{"formula": "TeSeO6", "sg": "R-3", "xc": "r2SCAN", "ΔHf [eV/atom]": -0.6}
{"formula": "NbW2C", "sg": "Cmcm", "xc": "PET-MAD-S 1.6 (machine-learned potential)", "ΔHf [eV/atom]": 0.0}
{"formula": "GaAl2Bi3", "sg": "Imm2", "xc": "TM", "ΔHf [eV/atom]": 0.2}
{"formula": "BaYCuSe3", "sg": "Cmcm", "xc": "optB88-vdW", "remark": "doubtful: it includes the strain energy of another functional's geometry", "ΔHf [eV/atom]": -1.7}
{"formula": "ordered Pt2Ge0.5Si0.5", "sg": "P4mm", "xc": "PET-OMat-S (machine-learned potential)", "ΔHf [eV/atom]": -0.4}
{"formula": "Ta2VSiC4", "sg": "P3m1", "xc": "LDA", "remark": "doubtful: it includes the strain energy of another functional's geometry", "ΔHf [eV/atom]": 0.1}
{"formula": "HfTaWMo", "sg": "Pm", "xc": "r²SCAN+rVV10", "ΔHf [eV/atom]": 0.0}
{"formula": "ordered AuZn2Ge0.5Si0.5", "sg": "P-6m2", "xc": "AM05", "remark": "doubtful: it includes the strain energy of another functional's geometry", "ΔHf [eV/atom]": 0.1}
{"formula": "ScBr2I", "sg": "P6_3/mmc", "xc": "PET-OMat-S (machine-learned potential)", "ΔHf [eV/atom]": -1.3}
{"formula": "As2Se5", "sg": "Fdd2", "xc": "PET-OMat-S+D3(BJ) (machine-learned potential)", "ΔHf [eV/atom]": 0.1}
{"formula": "Sb4AlP4As", "sg": "I-4m2", "xc": "SCAN+rVV10", "ΔHf [eV/atom]": 0.2}
{"formula": "ordered Y2Si0.5Ge0.5S", "sg": "I-4m2", "xc": "rev-vdW-DF2", "ΔHf [eV/atom]": -1.6}
{"formula": "ordered W1.5Mo1.5Al", "sg": "P-4m2", "xc": "PET-OMat-S (machine-learned potential)", "ΔHf [eV/atom]": 0.1}
{"formula": "NaZnP", "sg": "P-6m2", "xc": "PBEsol", "ΔHf [eV/atom]": -0.4}
{"formula": "ordered SnHg0.5Zn1.5Te3", "sg": "P3m1", "xc": "PBEsol", "ΔHf [eV/atom]": -0.2}
{"formula": "BaZnGe3", "sg": "I4mm", "xc": "PBEsol", "ΔHf [eV/atom]": -0.4}
{"formula": "YGa4N5", "sg": "I4/m", "xc": "PET-OMAD-S+D3(BJ) (machine-learned potential)", "ΔHf [eV/atom]": -0.6}
{"formula": "Ti6GaAs2", "sg": "P-62m", "xc": "HSE06", "ΔHf [eV/atom]": -0.8}
{"formula": "PtAlSn", "sg": "F-43m", "xc": "HSE06", "ΔHf [eV/atom]": -0.8}
{"formula": "Ti3Sn", "sg": "Pm-3n", "xc": "PBEsol", "ΔHf [eV/atom]": -0.4}
{"formula": "Sr2CP2BrI", "sg": "Cm", "xc": "LDA", "remark": "doubtful: it includes the strain energy of another functional's geometry", "ΔHf [eV/atom]": -1.0}
{"formula": "ordered Hf0.75Ti0.25N", "sg": "P4/mmm", "xc": "SCAN", "ΔHf [eV/atom]": -2.0}
{"formula": "ScZn2SbS6", "sg": "R3", "xc": "r²SCAN+rVV10", "ΔHf [eV/atom]": -0.9}
{"formula": "AuCu5", "sg": "P-62m", "xc": "LDA", "ΔHf [eV/atom]": 0.0}
{"formula": "ordered ThNBr0.25Cl0.75", "sg": "I4mm", "xc": "r2SCAN", "ΔHf [eV/atom]": -2.4}
{"formula": "ordered Cs1.5Rb0.5N3I", "sg": "P4", "xc": "PET-OMat-S (machine-learned potential)", "ΔHf [eV/atom]": -0.7}
{"formula": "CaInVF6", "sg": "P312", "xc": "PBEsol", "ΔHf [eV/atom]": -2.9}
{"formula": "La4TeSe3Cl4", "sg": "Fmm2", "xc": "SevenNet-0+D3(BJ) (machine-learned potential)", "ΔHf [eV/atom]": -2.2}
{"formula": "Pt2Al3", "sg": "P-3m1", "xc": "LDA", "ΔHf [eV/atom]": -1.0, "experimental value": "formation enthalpy = -475 kJ/mol (quoted from the de Boer and Pretorius compilations)"}
{"formula": "ZrCo3Al2", "sg": "P4/mmm", "xc": "RPA@r²SCAN", "ΔHf [eV/atom]": -0.4}
{"formula": "CaRhGeSi2", "sg": "I4mm", "xc": "LDA+SOC", "ΔHf [eV/atom]": -0.7}
{"formula": "KLiCdSe2", "sg": "P3m1", "xc": "LAK", "remark": "doubtful: it includes the strain energy of another functional's geometry", "ΔHf [eV/atom]": -1.2}